Simulation summary

Within CHGNet 0.3.0 (machine-learned potential), C40 VSi2 [P6422, no. 181] is found to have a volume of 12.7 Å³/atom. Measurements on it find a volume of 12.82 Å³/atom (diffraction).

HfPdSi [Pnma, no. 62] was studied in GGA-PBE, where its lattice constant a equals 6.604 Å, its lattice constant b equals 3.897 Å, its lattice constant c equals 7.615 Å, its density equals 10.61 g/cm³, its mean distance to the nearest neighbour equals 2.580 Å and its shortest distance between two atoms equals 2.497 Å. Measurements on it find a = 6.57, b = 3.874, c = 7.565 Å (diffraction, on the paper's own axes).

Within rVV10, WNbS2Te2 [P3m1, no. 156] is found to have a volume of 23.3 Å³/atom.

Within r²SCAN+rVV10, a 2D sheet of Hf3S5Te [Cm, no. 8] (1 monolayer) is found to have an electron affinity of 4.97 eV.

Within HSE, 1T-PtSe2 [P-3m1, no. 164] is found to have a calculated band gap of 0.00 eV. As measured, PtSe2 (1T, P-3m1) has a band gap of 0.62 eV (film, bilayer, scanning tunneling spectroscopy).

Within GGA-PBE, the (101) facet of Ni2B [I4/mcm, no. 140] (8.1 Å slab) is found to have a work function of 4.85 eV.

SrCa3Zn2N4 [Amm2, no. 38] was studied in GGA-PBEsol, where its formation energy equals -0.75 eV/atom.

A neutral H interstitial in hexagonal-diamond Ge [P63/mmc] (36-atom cell, from the pure elements) was studied in SevenNet-l3i5 (machine-learned potential), where its formation energy equals 0.83 eV.

Within r²SCAN, the (001) facet of B1 PbS (11.8 Å slab) is found to have an electron affinity of 2.88 eV. As measured, PbS (Fm-3m) has an electron affinity of 4.6 eV (300 K).

A sheet of WReMoS6 was studied in RPBE, where its work function equals 3.89 eV.

GaAlBiAs [I212121, no. 24] was studied in GGA-PBEsol, where its volume equals 27.0 Å³/atom.

The (010) facet of PtPdSi2 [Pmc21, no. 26] (18.3 Å slab) was studied in vdW-DF, where its work function equals 4.64 eV.

Within revPBE, the (010) facet of WSiGe [Pmmn, no. 59] (8.1 Å slab) is found to have a calculated band gap of 0.00 eV.

Within WC, FeNiZnSn [P4mm, no. 99] is found to have a calculated band gap of 0.00 eV.

Within PBE+D4, a Cs-for-K substitution in K2MgZnF6 [I4/mmm, no. 139] (site fraction 1/6) is found to have a substitution energy of 0.46 eV.

Within GGA-PBE, a (010)-oriented film of PtZnGa8 (roughly 12 angstroms thick, using the ordered phase's crystallographic axes, outermost gallium atoms replaced by germanium) is found to have a work function of 4.64 eV.